Calculated properties

- Ga2SeS [P-3m1]: PBE+D3(BJ) energy of formation -0.6 eV per atom
- Ti2VS2Se4 [P3m1]: GGA-PBE (remark: doubtful: it includes the strain energy of another functional's geometry) energy of formation -1.1 eV per atom
- Sr2Ca2Bi2O [Imm2]: GGA-PBEsol energy of formation -1.5 eV per atom
- AuCuO [Cmme]: GGA-PBEsol energy of formation -0.2 eV per atom
- Mg2Cd2SeTe3 [C2]: PET-OMAD-S+D3(BJ) (machine-learned potential) energy of formation -0.6 eV per atom
- Pb2HfTiO6 [P4/mmm]: optB88-vdW (remark: doubtful: it includes the strain energy of another functional's geometry) energy of formation -2.7 eV per atom
- Co2Rh [I4/mcm]: GGA-PBEsol energy of formation 0.5 eV per atom
- zinc-blende ScN [F-43m]: GGA-PBE energy of formation -1.6 eV per atom [experiment: ScN (Fm-3m): formation enthalpy -75 kcal/mol (298 K)]
- Sn2SeTe [P4/mmm]: LDA energy of formation -0.3 eV per atom
- YInGa2Al2Sb6 [Cm]: LDA energy of formation -0.2 eV per atom
- beta-Si3N4: PBE+D3(BJ) (remark: doubtful: it includes the strain energy of another functional's geometry) energy of formation -1.2 eV per atom [experiment: formation enthalpy -828 kJ/mol (powder, 298.15 K, fluorine combustion calorimetry)]
- CrAl2B2 [Imm2]: GGA-PBE (remark: doubtful: it includes the strain energy of another functional's geometry) energy of formation 0.1 eV per atom